Computed values

Crystal, Symmetry, Case, Method, Volume [Å³ per atom], lab value
Cs7Cu7O12(O2)2, P-1, -, r2SCAN+U, 20.3, -
YSiS, P4/nmm, -, r2SCAN, 20.2, -
Hf(CN2)2, Fddd, -, PBEsol, 10.3, -
ReB2-type tungsten diboride, P63/mmc, spin polarization neglected, r2SCAN, 9.5, WB2 (P6/mmm): volume = 8.03 Å³/atom (diffraction)